Calculated properties

Calculations on TiIrSi [Pnma] (pressurized to 10 GPa) with r2SCAN meta-GGA yield a unit-cell edge length a of 6.159 angstrom, a lattice parameter b of 3.803 angstrom, a c-axis length of 7.135 angstrom, a density of 10.66 g cm⁻³, a mean nearest-neighbour distance of 2.448 angstrom and a minimum first-shell distance around Si of 2.348 angstrom. Experimentally, LiGaS2 (orthorhombic Pna21) has a band gap of 4.15 eV (single crystal, optical absorption). Calculations on LiGaS2 [I-42d] with DFT (PBEsol) yield a theoretical E_gap of 2.90 eV. With r²SCAN+D3(BJ), we obtain for bromoform (CHBr3) [P63] (at 4 GPa) an electron band mass of 0.82 m_0. With WC, we obtain for Pd5Ag4 [I4/mmm] a density of electronic states g(E) within roughly 0.2 eV on either side of the Fermi level of 0.562 states/eV per atom. With DFT (PBEsol), we obtain for CsNa5As2 [Immm] (remark: without LO-TO splitting) a highest optical phonon frequency at Γ of 236 1/cm. As measured, MgV2O4 (I41/amd) at ambient pressure has an ordered moment of 0.7 μB (for V, neutron diffraction). With BLYP, we obtain for MgV2O4 [I4_1/amd] (pressurized to 10 GPa) a maximum spin magnetic moment on a single atom of 1.510 μB. Calculations on C3H6CrN2O6 [P2_1/m] with r2SCAN meta-GGA (remark: doubtful: it includes the strain energy of another functional's geometry) yield an enthalpy of formation of -0.48 eV atom⁻¹. With PET-OMat-S (machine-learned potential), we obtain for SrCrO2 [P4/mmm] (remark: not the ground state) a bulk elastic modulus of 105 GPa.